Computed values

When TiTaAuN (space group P-3m1, trigonal) is calculated with DFT (r2SCAN), the mean linear thermal expansion coefficient at 300 K within the full quasi-harmonic approximation (r2SCAN) is 9.8 ppm/K, the proportion of the positive part of the thermal expansion coefficient α at 300 K cancelled by phonons with Grüneisen parameter γ < 0, from the r2SCAN functional is 0.00 %, the r²SCAN coefficient of thermal expansion along the direction of lowest expansion at 300 K is 8.9 ppm/K and the highest linear thermal expansivity over all directions at 300 K from r2SCAN is 9.2 ppm/K.

When La<sub>6</sub>IrGa<sub>2</sub>(10-10) surface (space group P-62m, hexagonal) is calculated with DFT (r2SCAN), the surface formation energy is 0.78 J/m^2.

In experiments on Li2C2 (Immm), the density is 1.31 g/cm³ (orthorhombic, X-ray). When lithium carbide (Li<sub>2</sub>C<sub>2</sub>) (space group Immm, orthorhombic) is calculated with r2SCAN+rVV10, the ρ<sub>calc</sub> is 1.36 g/cm^3, the signed distance to the hull of all other phases (positive above) is 20 meV atom⁻¹ and the atomization energy per atom is 4.73 eV/atom.

When CdInBr<sub>3</sub> (space group Pnma, orthorhombic) is calculated with r2SCAN+rVV10, the ρ<sub>calc</sub> is 5.16 g/cm^3, the signed distance to the hull of all other phases (positive above) is 40 meV atom⁻¹ and the atomization energy per atom is 2.57 eV/atom.

As measured, SnWO4 (Pnna) has a volume of 13.65 Å³/atom (diffraction). We ran r2SCAN+U+rVV10 on SnWO4 (space group P213) and found that its volume is 15.8 Å^3/atom.

We ran DFT (r2SCAN) on Ac4Be3O9 (space group I213) and found that its net spin moment is 0.00 μ_B/atom.

When Rh<sub>2</sub>SnAs(001) surface (space group P2<sub>1</sub>/m, monoclinic) is calculated with r2SCAN+rVV10, the work function φ is 4.52 eV.

When TaAlB<sub>4</sub> (space group Cmcm, orthorhombic) (no spin) is calculated with DFT (r2SCAN), the E<sub>f</sub> is -0.38 eV/atom.

When VIr<sub>2</sub>N (space group R3m, rhombohedral) is calculated with DFT (r2SCAN), the volume is 11.5 Å^3/atom.

We ran the study of a defect (r2SCAN+rVV10, against HSE06's band edges) on the hydrogen interstitial (H<sub>i</sub>) in copper indium telluride (CuInTe<sub>2</sub>) (space group I-42d, tetragonal) and found that its formation energy of the defect with the Fermi level at mid-gap, under growth conditions that favour it is 1.98 eV.

When La<sub>2</sub>AlRhO<sub>6</sub> (space group P2<sub>1</sub>/c, monoclinic) is calculated with DFT (r2SCAN), the E<sub>f</sub> is -2.98 eV/atom.

When a neutral vacant cadmium site (VCd) in NaCdAlP<sub>2</sub> (space group P2/m, monoclinic) (Cd-rich) is calculated with DFT (r2SCAN), the energy of formation is 2.01 eV.

We ran r2SCAN+rVV10 on AgIn<sub>2</sub>GaTe<sub>3</sub>Se<sub>2</sub> (space group P1, triclinic) and found that its net spin moment is 0.00 μ_B/atom.

We ran r2SCAN+rVV10 on Na<sub>3</sub>Lu<sub>2</sub>In(P<sub>2</sub>S<sub>6</sub>)<sub>3</sub> (space group C2, monoclinic) (no spin) and found that its computed energy gap is 2.76 eV.

We ran DFT (r2SCAN) on the (11-1) face of indium antimonate (InSbO<sub>4</sub>) (space group P2/c, monoclinic) and found that its ionisation energy is 7.49 eV.

We ran DFT (r2SCAN) on Li<sub>4</sub>Sc<sub>3</sub>Zr<sub>7</sub>Ir<sub>8</sub>Cu<sub>3</sub>Sn<sub>6</sub>Sb<sub>4</sub>(201) surface (space group Pm, monoclinic) (remark: may be polar) and found that its surface formation energy is 1.60 J/m^2.

When Ga3RhO6 (space group R-3) is calculated with hybrid DFT (HSE06), the computed energy gap is 3.70 eV.

When Ga<sub>4</sub>SnGeS<sub>2</sub>(110) surface (space group I-4, tetragonal) is calculated with DFT (r2SCAN), the surface formation energy is 0.57 J/m^2.

We ran DFT (r2SCAN) on Sc<sub>2</sub>Ti<sub>3</sub>Si<sub>4</sub> (space group Pnma, orthorhombic) (remark: the magnetic order is undecided) and found that its maximum local magnetic moment is 0.38 Bohr magnetons, its μ_0M_s is 0.09 T, its magnitude of the spin polarization at the Fermi level is 17 % and its magnetic energy difference ΔE = E<sub>other</sub> − E<sub>FM</sub> (lowest-energy other order) is 4 meV per magnetic atom.

We ran r2SCAN+rVV10 on Ga<sub>2</sub>GeTe<sub>2</sub> (space group P3m1, trigonal) and found that its E<sub>f</sub> is -0.33 eV/atom.

We ran DFT (r2SCAN) on lithium orthoantimonate (Li<sub>3</sub>SbO<sub>4</sub>) (space group I-43m, cubic) and found that its E<sub>f</sub> is -1.98 eV/atom.

When NbWC2 (space group P63/mmc) is calculated with DFT (r2SCAN), the ρ<sub>calc</sub> is 11.49 g/cm^3, the atomization energy per atom is 7.67 eV/atom and the density of states at the Fermi level is 0.279 per eV per atom.

When Cs<sub>2</sub>AuTl<sub>2</sub>In<sub>3</sub>Ga (space group Imm2, orthorhombic) is calculated with r2SCAN+rVV10, the ρ<sub>calc</sub> is 7.46 g/cm^3, the atomization energy per atom is 2.53 eV/atom and the density of states at the Fermi level is 0.422 per eV per atom.

We ran hybrid DFT (HSE06) on LiCu<sub>5</sub>Mg<sub>3</sub>Zn<sub>4</sub>Al<sub>4</sub>Se<sub>16</sub> (space group P1, triclinic) and found that its computed minimum direct band gap is 2.07 eV.

We ran DFT (r2SCAN) on the (110) face of tantalum hemicarbide (Ta<sub>2</sub>C) (space group Pbcn, orthorhombic) and found that its surface formation energy is 3.55 J/m^2.

When MoSi<sub>2</sub>P<sub>4</sub>(0001) surface (space group R3m, rhombohedral) is calculated with DFT (r2SCAN), the surface formation energy is 0.03 J/m^2.

We ran RPBE on the (101) surface of TiNi2Pt10Zn3 (space group P4/mmm) and found that its adsorption energy of atomic hydrogen at the GGA-RPBE level is -0.51 eV, its RPBE E<sub>ad</sub>(OH) is -0.72 eV and its DFT-RPBE adsorption energy of atomic hydrogen minus that of OH is 0.21 eV.

We ran DFT (r2SCAN) on orthorhombic calcium tin oxide and found that its high-frequency dielectric constant ε<sub>∞</sub> (r2SCAN) is 3.92.

When CdBe<sub>3</sub>Se<sub>4</sub>(40-1) surface (space group P2<sub>1</sub>, monoclinic) is calculated with r2SCAN+rVV10, the surface formation energy is 0.56 J/m^2.

We ran the study of doping limits (r2SCAN+rVV10, against HSE06's band edges) on ordered InTe<sub>0.5</sub>S<sub>0.5</sub> (space group R3m, rhombohedral) and found that its p-type pinning level E<sub>pin</sub> − E<sub>VBM</sub> is -0.23 eV.

When ordered Nd<sub>2</sub>Te<sub>0.5</sub>Se<sub>2.5</sub> (space group P2<sub>1</sub>/m, monoclinic) is calculated with r2SCAN+rVV10, the rigidity modulus is 34 GPa and the Young modulus is 87 GPa.

When Ba<sub>3</sub>Sn<sub>2</sub>RuO<sub>9</sub>(001) surface (space group P4/mmm, tetragonal) is calculated with DFT (r2SCAN) (remark: on the SnO2 side of (001), O next to Sn, H to O), the final-state energy for H<sub>2</sub>O dissociation onto adjacent sites (r2SCAN) is -1.10 eV.